First-principles data

When tetragonal AgCuCdSiTe4 (space group I-4) is calculated with hybrid DFT (HSE06), the theoretical E_g (direct) is 1.17 eV. We ran hybrid DFT (HSE06) on cubic Co2AlRh3S8 (space group P4332) and found that its theoretical E_g (direct) is 1.74 eV. When LiAsP2O7 (space group C2) is calculated with hybrid DFT (HSE06), the theoretical E_g (direct) is 5.52 eV and the theoretical band gap in the presence of spin-orbit coupling is 5.36 eV. When rhombohedral HgNiMn2O6 (space group R3) is calculated with r2SCAN+U, the theoretical E_g (direct) is 2.04 eV. We ran hybrid DFT (HSE06) on orthorhombic RaSrCu4O8 (space group Cmmm) and found that its theoretical E_g (direct) is 2.98 eV, its D_calc is 5.36 g cm⁻³ and its energy relative to competing phases is 14 meV per atom. When BiAsO4 (space group I41/a) is calculated with hybrid DFT (HSE06), the theoretical E_g (direct) is 4.55 eV. When YHf3N5 (space group Cmcm) is calculated with hybrid DFT (HSE06), the theoretical E_g (direct) is 1.50 eV. We ran hybrid DFT (HSE06) on trigonal Sr3Ca6Sn2GeS12 (space group P3m1) and found that its theoretical E_g (direct) is 1.40 eV. We ran hybrid DFT (HSE06) on HfAs2O7 (space group P63/m) and found that its theoretical E_g (direct) is 6.24 eV, its D_calc is 4.21 g cm⁻³ and its energy relative to competing phases is 23 meV per atom. When orthorhombic KPb2MgZnV3O12 (space group Ibca) is calculated with r2SCAN+U, the theoretical E_g (direct) is 2.87 eV. We ran hybrid DFT (HSE06) on tetragonal Tl2HgS4 (space group I-42m) and found that its theoretical E_g (direct) is 1.05 eV. When spinel CdAl2S4 (space group Fd-3m) is calculated with hybrid DFT (HSE06), the theoretical E_g (direct) is 3.55 eV, the theoretical band gap in the presence of spin-orbit coupling is 3.50 eV, the D_calc is 3.59 g cm⁻³ and the energy relative to competing phases is 15 meV per atom. Measurements on it find a density of 3.65 g/cm³ (spinel, high-pressure phase, made at 4.5 GPa and 400 C, X-ray density). Measurements on CdAl2S4 (I-4) find an optical gap of 3.94 eV (assuming a direct transition, at 85 K, from optical transmittance and reflectance, on a single crystal). Measurements on CdAl2S4 (tetragonal, I-4) find a band gap of 4.2 eV (approximate). When monoclinic Sr3ZnSi2O8 (space group C2/c) is calculated with hybrid DFT (HSE06), the theoretical E_g (direct) is 6.14 eV. When monoclinic Ti6Sn7O26 (space group P21) is calculated with DFT (r2SCAN), the theoretical E_g (direct) is 1.94 eV. When monoclinic Y9HgTaMo5O32 (space group P2) is calculated with hybrid DFT (HSE06), the theoretical E_g (direct) is 2.58 eV. We ran HSEsol on monoclinic BaYHfN3 (space group C2/c) and found that its theoretical E_g (direct) is 2.47 eV, its theoretical band gap in the presence of spin-orbit coupling is 2.46 eV, its D_calc is 7.43 g cm⁻³ and its energy relative to competing phases is 27 meV per atom. We ran hybrid DFT (HSE06) on stannite Cu2ZnGeSe4 (space group I-42m) and found that its theoretical E_g (direct) is 0.88 eV, its theoretical band gap in the presence of spin-orbit coupling is 0.80 eV, its D_calc is 5.45 g cm⁻³ and its energy relative to competing phases is 7 meV per atom. When it is measured, the density is 5.5 g/cm³ (tetragonal stannite, observed). When Cu2ZnGeSe4 (phase not stated) is measured, the band gap is 1.6 eV (direct). When Cu2ZnGeSe4 (I-4) is measured, the band gap is 1.38 eV (powder, diffuse reflectance). When ErBO3 (space group R-3c) is calculated with hybrid DFT (HSE06) (remark: 4f levels left out), the theoretical E_g (direct) is 7.33 eV. When tetragonal La2Be2SiO7 (space group P-421m) is calculated with hybrid DFT (HSE06), the theoretical E_g (direct) is 6.61 eV, the theoretical band gap in the presence of spin-orbit coupling is 6.60 eV, the D_calc is 5.14 g cm⁻³ and the energy relative to competing phases is 2 meV per atom. We ran hybrid DFT (HSE06) on monoclinic Te8S (space group C2) and found that its theoretical E_g (direct) is 1.43 eV, its D_calc is 5.37 g cm⁻³ and its energy relative to competing phases is 22 meV per atom. We ran hybrid DFT (HSE06) on Ba3Ti3O6(BO3)2 (space group P-62m) and found that its theoretical E_g (direct) is 4.18 eV, its D_calc is 5.03 g cm⁻³ and its energy relative to competing phases is 21 meV per atom. We ran hybrid DFT (HSE06) on monoclinic HgTe9 (space group C2) and found that its theoretical E_g (direct) is 1.13 eV. We ran r2SCAN0 on triclinic Rb6Er8O12(O2)3 (space group P-1) (remark: 4f levels left out) and found that its theoretical E_g (direct) is 4.35 eV. When ScAsSe3 (space group P63/m) is calculated with hybrid DFT (HSE06), the theoretical E_g (direct) is 1.83 eV.